DFT results

Task: estimate the HSE result for Mg2GaPN4 [Pmn21].
Answer: κ_lat (a axis, 300 K, HSE06 BTE) 46.63 W m-1 K-1, phononic thermal conductivity κ_ph parallel to the crystallographic b axis at 300 K from the BTE at the HSE06 level 33.27 W m-1 K-1, lattice thermal cond. κ_latt ∥ c (T = 300 K, HSE06, Boltzmann eq.) 50.54 W m-1 K-1, HSE06 BTE mean free path Λ_50 at 50% thermal conductivity accumulation at 300 K 216.3 nm, average isotopically pure lattice thermal conductivity at 300 K (BTE, HSE06) 44.92 W m-1 K-1 and four-phonon scattering fraction for heat-carrying phonons at 300 K (BTE, HSE06) 1.9 %

Q: What does HSE give for Ba₂HfTiO₆ [#99]?
A: The κ_lat (a axis, 300 K, HSE06 BTE) is 6.31 W m-1 K-1, the phononic thermal conductivity κ_ph parallel to the crystallographic b axis at 300 K from the BTE at the HSE06 level is 6.31 W m-1 K-1, the lattice thermal cond. κ_latt ∥ c (T = 300 K, HSE06, Boltzmann eq.) is 6.01 W m-1 K-1, the HSE06 BTE mean free path Λ_50 at 50% thermal conductivity accumulation at 300 K is 18.5 nm, the average isotopically pure lattice thermal conductivity at 300 K (BTE, HSE06) is 6.24 W m-1 K-1 and the four-phonon scattering fraction for heat-carrying phonons at 300 K (BTE, HSE06) is 7.6 %.

Task: estimate the HSE result for CdZn2Te3 [Cc].
Answer: κ_lat (a axis, 300 K, HSE06 BTE) 6.61 W m-1 K-1, phononic thermal conductivity κ_ph parallel to the crystallographic b axis at 300 K from the BTE at the HSE06 level 5.98 W m-1 K-1, lattice thermal cond. κ_latt ∥ c (T = 300 K, HSE06, Boltzmann eq.) 6.44 W m-1 K-1, HSE06 BTE mean free path Λ_50 at 50% thermal conductivity accumulation at 300 K 165.4 nm, average isotopically pure lattice thermal conductivity at 300 K (BTE, HSE06) 6.50 W m-1 K-1 and four-phonon scattering fraction for heat-carrying phonons at 300 K (BTE, HSE06) 16.5 %

Task: estimate the HSE result for Cu2BeSnTe4 [I-4].
Answer: κ_lat (a axis, 300 K, HSE06 BTE) 8.33 W m-1 K-1, phononic thermal conductivity κ_ph parallel to the crystallographic b axis at 300 K from the BTE at the HSE06 level 8.33 W m-1 K-1, lattice thermal cond. κ_latt ∥ c (T = 300 K, HSE06, Boltzmann eq.) 7.63 W m-1 K-1, HSE06 BTE mean free path Λ_50 at 50% thermal conductivity accumulation at 300 K 140.8 nm, average isotopically pure lattice thermal conductivity at 300 K (BTE, HSE06) 8.26 W m-1 K-1 and four-phonon scattering fraction for heat-carrying phonons at 300 K (BTE, HSE06) 13.0 %

Task: estimate the HSE result for chalcopyrite ZnGeP2 [I-42d].
Answer: κ_lat (a axis, 300 K, HSE06 BTE) 40.09 W m-1 K-1, phononic thermal conductivity κ_ph parallel to the crystallographic b axis at 300 K from the BTE at the HSE06 level 40.09 W m-1 K-1, lattice thermal cond. κ_latt ∥ c (T = 300 K, HSE06, Boltzmann eq.) 41.92 W m-1 K-1, HSE06 BTE mean free path Λ_50 at 50% thermal conductivity accumulation at 300 K 516.2 nm, average isotopically pure lattice thermal conductivity at 300 K (BTE, HSE06) 43.76 W m-1 K-1 and four-phonon scattering fraction for heat-carrying phonons at 300 K (BTE, HSE06) 8.5 %
Experimentally, ZnGeP2 (I-42d) has a thermal conductivity of 35 W/(m K) (in the basal plane, 300 K) and a thermal conductivity of 36 W/(m K) (along c, 300 K).

Task: estimate the HSE result for Sr₂Pb₃O₈ [#186].
Answer: κ_lat (a axis, 300 K, HSE06 BTE) 3.20 W m-1 K-1, phononic thermal conductivity κ_ph parallel to the crystallographic b axis at 300 K from the BTE at the HSE06 level 3.20 W m-1 K-1, lattice thermal cond. κ_latt ∥ c (T = 300 K, HSE06, Boltzmann eq.) 2.33 W m-1 K-1, HSE06 BTE mean free path Λ_50 at 50% thermal conductivity accumulation at 300 K 33.1 nm, average isotopically pure lattice thermal conductivity at 300 K (BTE, HSE06) 2.92 W m-1 K-1 and four-phonon scattering fraction for heat-carrying phonons at 300 K (BTE, HSE06) 4.4 %

Q: What does HSE give for CuGa₂AsTe₂ [#119]?
A: The κ_lat (a axis, 300 K, HSE06 BTE) is 13.77 W m-1 K-1, the phononic thermal conductivity κ_ph parallel to the crystallographic b axis at 300 K from the BTE at the HSE06 level is 13.77 W m-1 K-1, the lattice thermal cond. κ_latt ∥ c (T = 300 K, HSE06, Boltzmann eq.) is 7.55 W m-1 K-1, the HSE06 BTE mean free path Λ_50 at 50% thermal conductivity accumulation at 300 K is 106.8 nm, the average isotopically pure lattice thermal conductivity at 300 K (BTE, HSE06) is 12.02 W m-1 K-1 and the four-phonon scattering fraction for heat-carrying phonons at 300 K (BTE, HSE06) is 14.5 %.

Q: What does HSE give for Ca₂ScSbO₆ [#14]?
A: The κ_lat (a axis, 300 K, HSE06 BTE) is 6.53 W m-1 K-1, the phononic thermal conductivity κ_ph parallel to the crystallographic b axis at 300 K from the BTE at the HSE06 level is 6.48 W m-1 K-1, the lattice thermal cond. κ_latt ∥ c (T = 300 K, HSE06, Boltzmann eq.) is 6.87 W m-1 K-1, the HSE06 BTE mean free path Λ_50 at 50% thermal conductivity accumulation at 300 K is 41.1 nm, the average isotopically pure lattice thermal conductivity at 300 K (BTE, HSE06) is 6.72 W m-1 K-1 and the four-phonon scattering fraction for heat-carrying phonons at 300 K (BTE, HSE06) is 9.0 %.

Task: estimate the HSE result for double perovskite Sr₂NiUO₆ (remark: without scattering by spins).
Answer: κ_lat (a axis, 300 K, HSE06 BTE) 3.15 W m-1 K-1, phononic thermal conductivity κ_ph parallel to the crystallographic b axis at 300 K from the BTE at the HSE06 level 2.89 W m-1 K-1, lattice thermal cond. κ_latt ∥ c (T = 300 K, HSE06, Boltzmann eq.) 3.03 W m-1 K-1, average isotopically pure lattice thermal conductivity at 300 K (BTE, HSE06) 3.05 W m-1 K-1 and highest principal lattice thermal conductivity at 300 K from the Peierls–Boltzmann equation with the HSE06 hybrid functional 3.23 W m-1 K-1

Q: What does HSE give for HgBeS₂ [#122]?
A: The κ_lat (a axis, 300 K, HSE06 BTE) is 2.79 W m-1 K-1, the phononic thermal conductivity κ_ph parallel to the crystallographic b axis at 300 K from the BTE at the HSE06 level is 2.79 W m-1 K-1, the lattice thermal cond. κ_latt ∥ c (T = 300 K, HSE06, Boltzmann eq.) is 2.32 W m-1 K-1, the HSE06 BTE mean free path Λ_50 at 50% thermal conductivity accumulation at 300 K is 42.8 nm, the average isotopically pure lattice thermal conductivity at 300 K (BTE, HSE06) is 2.65 W m-1 K-1 and the four-phonon scattering fraction for heat-carrying phonons at 300 K (BTE, HSE06) is 21.5 %.

Task: estimate the HSE result for Rb₂Sc₄O₇ [#162].
Answer: κ_lat (a axis, 300 K, HSE06 BTE) 3.12 W m-1 K-1, phononic thermal conductivity κ_ph parallel to the crystallographic b axis at 300 K from the BTE at the HSE06 level 3.12 W m-1 K-1, lattice thermal cond. κ_latt ∥ c (T = 300 K, HSE06, Boltzmann eq.) 2.99 W m-1 K-1, HSE06 BTE mean free path Λ_50 at 50% thermal conductivity accumulation at 300 K 3.8 nm, average isotopically pure lattice thermal conductivity at 300 K (BTE, HSE06) 3.08 W m-1 K-1 and four-phonon scattering fraction for heat-carrying phonons at 300 K (BTE, HSE06) 10.5 %

Q: What does HSE give for Te₂O₅ (ditellurium pentoxide) [#4]?
A: The κ_lat (a axis, 300 K, HSE06 BTE) is 6.91 W m-1 K-1, the phononic thermal conductivity κ_ph parallel to the crystallographic b axis at 300 K from the BTE at the HSE06 level is 8.57 W m-1 K-1, the lattice thermal cond. κ_latt ∥ c (T = 300 K, HSE06, Boltzmann eq.) is 3.30 W m-1 K-1, the HSE06 BTE mean free path Λ_50 at 50% thermal conductivity accumulation at 300 K is 41.2 nm, the average isotopically pure lattice thermal conductivity at 300 K (BTE, HSE06) is 6.20 W m-1 K-1 and the four-phonon scattering fraction for heat-carrying phonons at 300 K (BTE, HSE06) is 10.4 %.